Simulation summary

compound & symmetry & system & theory & remark & result & measured \\
\hline
MnNiSi & Pnma & - & HSE06 hybrid DFT & - & D(E) averaged from about 0.4 eV below to about 0.4 eV above E_F 0.236 states/eV per atom; spin polarization near E_F -3.29 %; maximum atom-resolved spin moment 3.528 μB & - \\
Sc2Ru3Co & R-3m & - & r2SCAN meta-GGA & - & net spin moment 0.15 μB/atom & - \\
RbCsKCu3P2 & R3m & 1 + 1 superlattice & r2SCAN meta-GGA & - & cell volume per atom 26.1 Å3/atom & - \\
Y2PdAg & Fm-3m & - & optB88-vdW & - & D(E) averaged from about 0.4 eV below to about 0.4 eV above E_F 0.741 states/eV per atom & - \\
Sr2La2CoRh & Amm2 & periodic 1/1 multilayer & r2SCAN meta-GGA & - & E_f -0.16 eV atom⁻¹ & - \\
ScTaN2 & R3m & - & DFT (PBEsol) & - & cell volume per atom 10.7 Å3/atom & - \\
PdAu4 & Immm & - & optB86b-vdW & - & calculated band gap E_g 0.00 eV & - \\
MgZnSe2 & P-42_1m & periodic 2/2 multilayer & DFT (PBEsol) & - & electron effective mass 0.16 m_e & - \\
Mg2Ga2S5 & - & sheet, two layers, turned 180°, S over S & HISS & - & calculated direct band gap 2.999 eV & - \\
VWBC & Pmm2 & periodic 2/2 multilayer & r2SCAN meta-GGA & - & cell volume per atom 10.4 Å3/atom & - \\
Hf2CSe & R3m & - & DFT (PBEsol) & - & cell volume per atom 15.4 Å3/atom & - \\
NbVTe4 & P-3m1 & 2 + 2 superlattice & rev-vdW-DF2 & - & crystallographic density D_x 7.071 g/cm^3; average nearest-neighbor distance ⟨d_NN⟩ 2.751 Å; length of lattice vector a 3.647 Å; lattice parameter c 26.68 Å; average nearest-neighbor distance around Nb (CN = 6) 2.802 Å; average nearest-neighbor distance around V (CN = 6) 2.700 Å & - \\
LaYAg2 & Fm-3m & - & r2SCAN meta-GGA & - & D(E) averaged from about 0.4 eV below to about 0.4 eV above E_F 0.821 states/eV per atom & - \\
Mg2Sn2SbPAs2 & P1 & periodic 2/2 multilayer & DFT (PBEsol) & - & hole eff. mass (directional harmonic avg.) 0.121 m_e & - \\
LaGaSe2 & Pmn2_1 & - & r2SCAN meta-GGA & - & hole eff. mass (directional harmonic avg.) 0.372 m_e; median optical transition energy 4.127 eV & - \\
Mg2Cd2SSe3 & Cm & - & PET-OMAD-S (machine-learned potential) & - & cell volume per atom 26.2 Å3/atom & - \\
Cd2C3 & C2/m & - & DFT (PBEsol) & - & median optical transition energy 3.947 eV & - \\
4H-SnSe2 & - & - & r²SCAN+D3(BJ) & - & cell volume per atom 26.3 Å3/atom & SnSe2 (P-3m1): volume = 25.73 Å³/atom (diffraction) \\
Re2S2SeTe & P3m1 & - & r²SCAN+D3(BJ) & - & crystallographic density D_x 8.923 g/cm^3; average nearest-neighbor distance ⟨d_NN⟩ 2.460 Å; length of lattice vector a 3.297 Å; lattice parameter c 12.72 Å; average nearest-neighbor distance around Re (CN = 6) 2.505 Å & - \\
TiCo2CuAlGa & Pmc21 & 2 + 2 superlattice & DFT (PBEsol) & - & E_f -0.39 eV atom⁻¹ & - \\
K2BiSbS2Te2 & Pm & periodic 1/1 multilayer & MACE-MPA-0 (machine-learned potential) & - & modulus of rigidity (Hill average) 12.45 GPa; polycrystalline Young's modulus (Hill) 31.70 GPa; highest Gamma-point phonon wavenumber of the calculated cell 206.2 1/cm; Voigt-Reuss-Hill Poisson ratio ν_VRH 0.273; aggregate compressional wave velocity V_P 2.913 km/s; transverse acoustic velocity v_T in polycrystalline form 1.629 km/s & - \\
Y10CP & R-3m & periodic 1/1 multilayer & DFT (PBEsol) & - & D(E) averaged from about 0.4 eV below to about 0.4 eV above E_F 1.225 states/eV per atom & - \\
CaTlSCl & - & ultrathin sheet & HSE06 hybrid DFT & doubtful & conduction band minimum below the vacuum level 3.95 eV & - \\
RbLaS2 & R-3m & - & DFT (PBEsol) & - & crystallographic density D_x 4.028 g/cm^3; average nearest-neighbor distance ⟨d_NN⟩ 3.001 Å; length of lattice vector a 4.266 Å; lattice parameter c 22.64 Å; average nearest-neighbor distance around La (CN = 6) 2.885 Å & a = 4.292, c = 22.89 Å (Guinier powder diffraction) \\